Simulation summary

PET-OMat-S (machine-learned potential) predicts that Ga2AlAsSb2 in P3m1 (remark: without LO-TO splitting) has a top optical phonon of 307 cm-1.

rev-vdW-DF2 gives tetragonal tungsten disilicide in I4/mmm, #139 (-1% axial strain in the [100] direction) (remark: without LO-TO splitting) a top optical phonon of 441 cm-1. In experiments on WSi2 (I4/mmm), the highest zone-centre phonon is 450 cm⁻¹ (film, Raman scattering).